First-principles data

formula; symmetry; theory; remark; incompressibility [GPa]; observed
Ga5AlAs2Sb4; C2; PET-MAD-S 1.6 (machine-learned potential); -; 54; -
AlBiO3; Pcca, orthorhombic; DFT-PBEsol; -; 96; -
chalcopyrite InLiS2; I-42d, tetragonal; PET-OMat-S (machine-learned potential); -; 37; -
AgAlZr; Imma, orthorhombic; EAM (force field); -; 120; -
CuI6Na; P-1, triclinic; DFT-HSE06; -; 5; -
Cd2Li2PSb; R3m, rhombohedral; DFT-PBEsol; -; 50; -
BiLa; P4/mmm, tetragonal; N12; -; 52; BiLa (rock salt (B1), Fm-3m): bulk modulus = 52 GPa (powder, high-pressure synchrotron XRD)
FNiO3Sr2; P4/nmm, tetragonal; DFT-PBEsol; -; 114; -
MoNb7; I4/mmm, tetragonal; DFT-PBEsol; -; 193; -
Ag13In3; Amm2, orthorhombic; DFT-PBEsol; -; 107; -
Zr2NbMn2; Immm; DFT-HSE06; -; 156; -
AuTe2Y; P-3m1, trigonal; AM05; doubtful: the cell is unstable against strain in DFT; 70; -